[GGA-PBE] cubic boron arsenide (space group F-43m), (001)-plane biaxial strain: -0.8%: average volume per atom = 13.8 Å3/atom; vs expt.: unstrained BAs (F-43m): volume = 13.63 Å³/atom (diffraction)
[MACE-MPA-0 (machine-learned potential)] Ba3Hf2TiO9 (space group P4/mmm): average volume per atom = 14.3 Å3/atom
[PET-OMAD-S (machine-learned potential)] Li2HOCl (space group Pnma), +2.4% biaxial strain in the (001) plane: average volume per atom = 14.8 Å3/atom
[PET-OMat-S (machine-learned potential)] fcc iron (space group Fm-3m) (remark: not the ground state): average volume per atom = 10.3 Å3/atom; vs expt.: volume = 11.58 Å³/atom (diffraction)
[GGA-PBE] YHf2Zr (space group Pmm2), [001] axis strained uniaxially by +3.6%: average volume per atom = 25.0 Å3/atom
[MACE-MPA-0 (machine-learned potential)] LaFePS (space group P4/nmm): average volume per atom = 17.9 Å3/atom
[GGA-PBE] Hf2ZrNbO8 (space group Pmm2), [100] axis strained uniaxially by -0.75%: average volume per atom = 11.2 Å3/atom
[LDA] In2Ga3AlAs6 (space group P3m1), (0001)-plane biaxial strain: -0.5%: average volume per atom = 23.8 Å3/atom
[GGA-PBEsol] GeSi2C2Sn (space group Imm2), at 3 GPa: average volume per atom = 14.6 Å3/atom
[GGA-PBE] Pd3Bi2Se2 (space group C2/m), (010)-plane biaxial strain: +2%: average volume per atom = 23.5 Å3/atom
[PET-MAD-S 1.6 (machine-learned potential)] PdAuSn8 (space group C222): average volume per atom = 24.9 Å3/atom
[GGA-PBE] cubic perovskite lanthanum aluminate, (001)-plane biaxial strain: +0.8%: average volume per atom = 11.3 Å3/atom; vs expt.: unstrained LaAlO3 (Pm-3m): volume = 11.08 Å³/atom (diffraction)